| compound | symmetry | case | functional | remark | result | experimental value |
|---|---|---|---|---|---|---|
| Ti₃Nb₂Cu₅ intermetallic | P3m1 | at 10 GPa | r2SCAN meta-GGA | - | a-axis lattice constant 2.684 angstrom; c lattice constant 22.15 angstrom; density 7.776 g/cm3; average nearest-neighbor distance 2.588 angstrom; average distance from the Nb site to its 12 nearest neighbors 2.852 angstrom | - |
| YScInN₃ (yttrium scandium indium nitride) | I4mm | +2% biaxial strain in the (100) plane, other dimensions held | rev-vdW-DF2 | - | directional harmonic mean hole mass ⟨1/mh*⟩⁻¹ 0.370 mₑ | - |
| AgAsO₂ | C2/m | - | DFT (PBEsol) | - | heat of formation -0.73 eV per atom | - |
| Zn₃SSe₂ | I4̄m2 | -1% uniaxial strain along [001] | DFT (PBEsol) | - | volume per atom 21.3 Å3/atom | - |
| SiO₂ | P6₂22 | +2.4% biaxial strain in the (10-10) plane, other dimensions held | r2SCAN meta-GGA | - | me* 0.52 mₑ | SiO2 (amorphous): electron mass = 0.5 m_e (film, tunnelling effective mass, thermally grown thin oxide, Fowler-Nordheim tunnelling) |
| face-centered cubic Ag | - | - | revPBE | - | DOS near EF (about ±0.2 eV) 0.274 states/eV per atom; mean Fermi speed 13.93 10⁵ m/s | - |
| HfTaW₄ intermetallic | F4̄3m | on the lattice of HfZrW4 | vdW-DF-C09 | - | DOS near EF (about ±0.2 eV) 0.471 states/eV per atom | - |
| GeCrTe₃ | - | two-dimensional (2D) nanosheet | DFT (PBE) | - | largest atomic spin magnetic moment 2.981 μ_B | - |
| rhombohedral TiBaO₃ | - | +1.5% biaxial strain in the (0001) plane | DFT (PBE) | - | a-axis lattice constant 5.835 angstrom; c lattice constant 7.074 angstrom; density 5.570 g/cm3; average nearest-neighbor distance 2.055 angstrom; minimum distance from O to its nearest neighbors 1.868 angstrom; longest O bond length in the first coordination shell 1.868 angstrom | unstrained TiBaO3 (P4mm): density = 6 g/cm³ (300 K); unstrained TiBaO3 (R3m): a = 5.654, c = 6.954 Å (diffraction) |
| rhombohedral AlLaO₃ | - | - | HSE06@PBE | - | calculated band-gap energy 6.00 eV | band gap = 5.6 eV (perovskite) |
| Bi₂Se₃ (bismuth selenide) | Pnma | at 1.5 GPa | DFT-LDA | - | volume per atom 25.6 Å3/atom | Bi2Se3 (Pnma) at ambient pressure: volume = 28.11 Å³/atom (diffraction) |
| LaYAl2O6 | R32 | - | MACE-MPA-0 (machine-learned potential) | without LO-TO splitting | highest-frequency Γ mode without LO–TO splitting 731 cm^-1 | - |
| PtF₂ (platinum fluoride) | P4₂/mnm | - | r2SCAN meta-GGA | - | density 9.246 g/cm3; average nearest-neighbor distance 2.035 angstrom; a-axis lattice constant 4.677 angstrom; c lattice constant 3.828 angstrom; average distance from the Pt site to its 6 nearest neighbors 2.210 angstrom | - |
| Al2TeSe | R3m | - | LDA (VWN) | doubtful | me* 0.38 mₑ | - |
| ZrTi4N5 | I4/m | - | GFN1-xTB (tight binding) | without LO-TO splitting | highest-frequency Γ mode without LO–TO splitting 523 cm^-1 | - |
| TiV₂NbO₈ (titanium vanadium niobium oxide) | Cmmm | - | revPBE | doubtful: it includes the strain energy of another functional's geometry | heat of formation -2.47 eV per atom | - |
| B₃Al₃N₅P | P3m1 | - | DFT-LDA | doubtful: it includes the strain energy of another functional's geometry | heat of formation -1.01 eV per atom | - |
| wurtzite Si₀.₅Ge₀.₅ | - | -1.6% biaxial strain in the (0001) plane | r2SCAN meta-GGA | - | calculated band-gap energy 0.62 eV | Si0.5Ge0.5 (alloy, amorphous): optical gap = 1.45 eV (film, hydrogenated a-Si,Ge:H, about 50 at.% Ge, glow discharge, Tauc plot) |
| Ga₃SbTe₆ | R3m | - | vdW-DF-cx | - | DOS near EF (about ±0.2 eV) 0.399 states/eV per atom | - |
| Mg₂GeO₂Se₂ | Cm | -3% uniaxial strain along [010] | HSE06@PBE | - | calculated band-gap energy 1.51 eV | - |
| NiGe (nickel germanide) | P6₃/mmc | - | r2SCAN meta-GGA | doubtful: it includes the strain energy of another functional's geometry | heat of formation -0.25 eV per atom | - |
| Ba₃SnTi₂O₉ (barium tin titanium oxide) | P4/mmm | - | r2SCAN meta-GGA | - | volume per atom 13.2 Å3/atom | - |
| Cs₃CoBr₅ (cesium cobalt bromide) | I4/mcm | - | DFT (PBEsol) | - | directional harmonic mean hole mass ⟨1/mh*⟩⁻¹ 5.520 mₑ; largest atomic spin magnetic moment 2.274 μ_B | - |
| ordered GaP₀.₅As₀.₅ | P3m1 | - | GFN1-xTB (tight binding) | - | bulk modulus B0 63 GPa | - |
| ScPb2TaO6 | Imm2 | Pmm2 order with 100% unlike pairs | MACE-MPA-0 (machine-learned potential) | - | frequency of the highest optical mode at Γ in the computed cell 774.5 cm^-1; E − E(Amm2 ordering) -18.30 meV atom⁻¹ | - |
| SnPtS₄ (tin platinum sulfide) | P3̄m1 | - | DFT-LDA | doubtful: it includes the strain energy of another functional's geometry | heat of formation -0.51 eV per atom | - |
| IrNiGe | P63/mmc | - | DFT (PBEsol) | - | volume per atom 13.2 Å3/atom | - |
| ordered Ga₀.₅Al₀.₅Bi | P3m1 | -1.5% uniaxial strain along [0001] | PET-OMat-S (machine-learned potential) | - | ΔE vs. the undeformed cell 1.490 meV atom⁻¹; σ_uniaxial (tensile > 0) -0.979 GPa | - |
| fluorite-type CuAl₂ | - | at 10 GPa | DFT (PBEsol) | - | lowest optical-branch frequency at the BZ center (negative for an imaginary mode) 306.9 cm^-1 | - |
| IrCo₂PtSi₄ (iridium cobalt platinum silicide) | Pm | - | DFT (PBEsol) | - | heat of formation -0.70 eV per atom | - |
| CsTe2O6 | Fd-3m | on the lattice of CsSe2O6 | DFT-LDA | - | DOS near EF (about ±0.4 eV) 0.094 states/eV per atom | - |
| Sr₂HfTiO₆ (strontium hafnium titanium oxide) | P4/mmm | -3% uniaxial strain along [100] | DFT (PBE) | doubtful | directional harmonic mean hole mass ⟨1/mh*⟩⁻¹ 1.220 mₑ | - |